Computed values

Q: What does rVV10+U give for Cu2MnSiSe4 (Pmn21)?
A: The maximum site-projected spin moment is 4.514 Bohr magnetons.

Q: What does DD-r²SCANH give for antimony at the tin position in tin(IV) sulfide (I-42d, #122) (1 in 10) (remark: doubtful)?
A: The theoretical maximum gap around the Fermi energy is 1.491 eV.
When undoped SnS2 (P-3m1) is measured, the band gap is 2.34 eV (indirect absorption edge at 5-300 K).

Q: What does SOGGA11 give for BaMgIn2Ga2 (P-3m1)?
A: The volume is 28.6 Å3/atom.

Task: estimate the DFT (r2SCAN) result for rhenium at the tungsten position (site 2 of 3) in Mo5W7 (Cmmm, #65) (1 in 14).
Answer: density of states N(E) averaged over approximately E_F ± 0.4 eV 0.543 states/eV per atom

Task: estimate the DFT (r2SCAN) result for the (110) surface plane of PtSc2Sn (P4/mmm, #123) (6.9 Å film).
Answer: E_vac − E_F 3.76 eV

Q: What does hybrid DFT (HSE06) give for a neutral missing aluminum atom (site 2 of 4) in Al4GaInP6 (P3m1, #156) (36-atom cell, from the pure elements) (remark: doubtful: it includes the strain energy of another functional's geometry)?
A: The defect formation energy is 5.70 eV.

Q: What does OFR2 give for titanium at the niobium position (site 1 of 4) in IrNb6W (Amm2, #38) (1 in 24)?
A: The density of states N(E) averaged over approximately E_F ± 0.4 eV is 0.770 states/eV per atom.

Q: What does r²SCAN+rVV10 give for Ru substituting for Sn (3-fold site) in Sn3O4 (P21/c) (1 in 12)?
A: The unit cell dimension a is 7.614 Å, the lattice parameter b is 4.785 Å, the cell parameter along the c axis is 5.751 Å, the mean dopant-site bond length (CN = 3) is 2.089 Å and the lattice volume change on a per-atom basis is -7.419 %.